tetragonal La$_{5}$PdSn$_{2}$ (I4/mmm, no. 139)
functional: PBEsol+DMFT
max. long-lived d moment (PM state): 0.030 μB
instantaneous d-shell moment (maximum over sites): 0.691 μB
quasiparticle mass enhancement factor m*/m$_{b}$: 1.003

rhombohedral MgCd$_{4}$S$_{5}$ (R3m, no. 160)
functional: PBE0
volume per atom: 24.9 Å³/atom

tetragonal CaIrMnSi$_{2}$ (I$\bar{4}$m2, no. 119)
functional: HSE03
net magnetic moment μ: 0.67 μB/atom

rhombohedral BiAlF$_{6}$ (R$\bar{3}$, no. 148), at the lattice parameters of BiGaF$_{6}$
functional: r²SCAN
remark: without LO-TO splitting
maximum zone-center phonon frequency (no LO-TO splitting): 595 cm-1

RaCd2P2 (P-3m1)
functional: PBEsol
Debye temperature from elastic wave velocities: 250.7 K

tetragonal sodium cadmium orthophosphate (NaCdPO$_{4}$) (I$\bar{4}$, no. 82)
functional: MACE-MPA-0 (machine-learned potential)
Voigt–Reuss–Hill shear modulus: 16.33 GPa
modulus of elasticity (Hill average): 43.96 GPa
C$_{11}$: 78.07 GPa
C$_{12}$: 33.98 GPa
C$_{13}$: 39.15 GPa
C$_{33}$: 53.88 GPa

cubic MgTiIrZn (F$\bar{4}$3m, no. 216)
functional: PBEsol
volume per atom: 14.9 Å³/atom

fergusonite LaNbO4 (C2/c), -1% biaxial strain in the (010) plane
functional: PET-OMAD-S (machine-learned potential)
volume per atom: 13.9 Å³/atom
experimental value: unstrained LaNbO4 (C2/c): volume 13.95 Å³/atom (diffraction)